First-principles data

| formula | space group | system | functional | remark | result | measured |
|---|---|---|---|---|---|---|
| In2 O4 Zn1 | I4/mmm, No. 139 | lattice parameters set to ZnLa2O4 values | AM05 | - | density of states within about 0.2 eV of the Fermi level 0.119 states/eV per atom | - |
| Li3Al2Bi2 | C2/m | - | vdW-DF | - | density of states within about 0.2 eV of the Fermi level 0.262 states/eV per atom | - |
| Se4 Ta1 W1 | - | 2D slab | WC | - | density of states within about 0.2 eV of the Fermi level 0.523 states/eV per atom | - |
| L12 YPt3 | - | - | GGA-PBEsol | doubtful | density of states within about 0.2 eV of the Fermi level 0.659 states/eV per atom; mean Fermi velocity 4.139 10⁵ m/s | - |
| B4 Ru1 | Pnnm, No. 58 | under 6 GPa | revPBE | - | density of states within about 0.2 eV of the Fermi level 0.242 states/eV per atom | - |
| La1 Si2 | P6/mmm, No. 191 | - | r2SCAN meta-GGA | - | density of states within about 0.2 eV of the Fermi level 0.697 states/eV per atom | - |
| KLaSi4 | Pmmm | - | GGA-PBEsol | - | density of states within about 0.2 eV of the Fermi level 0.329 states/eV per atom | - |
| hcp Co | P63/mmc | - | GGA-PBE | - | density of states within about 0.2 eV of the Fermi level 0.836 states/eV per atom; mean Fermi velocity 3.494 10⁵ m/s; spin polarisation near the Fermi level -62.14 %; largest spin moment on one atom 1.629 μB | ordered moment = 1.71 μB (powder, for Co) |